Calculated properties

Within r2SCAN, BaAg3Ge in I4mm, No. 107 is found to have a bare Drude plasma energy of 3.43 eV, a minimum unscreened plasma energy over polarizations of 3.21 eV, a lowest plasmon energy of 9.98 eV, a quasi-static Q_LSPR (−ε_1/ε_2) at 633 nm of 0.05, an opaque-surface solar absorptance α_sol of 45 % and a light transmittance τ_v of a 10 nm layer of 24 %.
Within r2SCAN+rVV10, C16H20CuN4O6 in P-1 is found to have a magnetic moment of 0.02 Bohr magnetons per atom.
Cs2ZrCl8 in C2/m was studied in r2SCAN+rVV10, where its E_form equals -1.95 eV atom⁻¹.
Within r2SCAN, AgGa3As2Se2 in P-4m2, No. 115 is found to have a 4d-projected electron count per Ag site in the occupied bands of 9.9, a VBM-referenced center of mass of the occupied Ag 4d partial DOS of -3.48 eV, a 4s-projected electron count per Ga site in the occupied bands of 1.1, a VBM-referenced center of mass of the occupied Ga 4s partial DOS of -7.32 eV, a 4p-projected electron count per Ga site in the occupied bands of 1.8 and a 4s-projected electron count per As site in the occupied bands of 1.4.
PbLu2Se4 in Pnma, No. 62 was studied in r2SCAN+rVV10, where its ΔE(VB1–VB2) equals 0.03 eV.
Within r2SCAN+rVV10, Zr3NbTe8 in R-3m is found to have an interband imaginary permittivity ε″ at 3 eV of 6.1 and an interband imaginary permittivity ε″ at 5 eV of 9.2.
Within r2SCAN, KScNb6Cl18 in R3, No. 146 is found to have a distance to the convex hull of 0.0 meV per atom, a cohesive energy of the solid of 4.33 eV atom⁻¹ and a mass density of 3.38 g/cc.
Th(HPO3)2 in P-3m1 was studied in r2SCAN+rVV10, where its electric field gradient V_zz at Th equals 23.6 ×10²¹ V/m², its electric field gradient asymmetry η at the thorium nucleus equals 0.00, its magnitude of C_Q(Th) equals 1772 MHz, its maximum thorium nuclear quadrupole resonance (NQR) frequency equals 532 MHz, its electric field gradient V_zz at H equals 1.73 ×10²¹ V/m² and its electric field gradient asymmetry η at the hydrogen nucleus equals 0.00.
MgFeScO4 in Imma, No. 74 was studied in r2SCAN+U, where its largest spin magnetic moment in an atom-centered sphere equals 3.85 Bohr magnetons.
Ti3NiZn2 in P4/mmm, No. 123 was studied in r2SCAN, where its mean Bader atomic volume of titanium equals 11.4 Å^3, its mean Bader atomic volume of nickel equals 17.3 Å^3 and its mean Bader atomic volume of zinc equals 18.6 Å^3.
Y4Cu2ZnAl in R-3m, No. 166 was studied in r2SCAN, where its reflectance at a wavelength of 450 nm equals 42 %, its reflectance at a wavelength of 550 nm equals 44 %, its reflectance at a wavelength of 633 nm equals 47 % and its reflectance at a wavelength of 650 nm equals 48 %.
LaY4Au5 in P4/mmm, No. 123 was studied in r2SCAN, where its reflectance at a wavelength of 450 nm equals 35 %, its reflectance at a wavelength of 550 nm equals 47 %, its reflectance at a wavelength of 633 nm equals 53 % and its reflectance at a wavelength of 650 nm equals 54 %.
NaLi3SiO4 in I41/a was studied in HSE06, where its calculated smallest direct band-gap energy E_g,dir equals 6.51 eV and its calculated band-gap energy (incl. SOC) equals 6.47 eV.
Within r2SCAN, YBiO4 in P21/c is found to have a 4d-projected electron count per Y site in the occupied bands of 1.1, a VBM-referenced center of mass of the occupied Y 4d partial DOS of -2.10 eV, a 6s-projected electron count per Bi site in the occupied bands of 1.0, a VBM-referenced center of mass of the occupied Bi 6s partial DOS of -8.52 eV, a 6p-projected electron count per Bi site in the occupied bands of 1.1 and a VBM-referenced center of mass of the occupied Bi 6p partial DOS of -3.78 eV.
Within r2SCAN, Cs2LiVO4 in Cmc2_1, No. 36 is found to have a r²SCAN energy gap without spin-orbit interaction of 4.41 eV. When it is measured, the band gap is 3.7 eV (orthorhombic Cmc21, powder, UV-vis-NIR diffuse reflectance).
Within r2SCAN with spin–orbit coupling, C22H16Cd2N6O8 in P-1, No. 2 is found to have a spin splitting ΔE_VB of 0.00 meV, a valence-band spin-splitting strength α_v of 0.00 eV Å, a spin-splitting energy ΔE (CB) of 0.00 meV and a coefficient α of the linear-in-k spin splitting in the conduction band of 0.00 eV Å.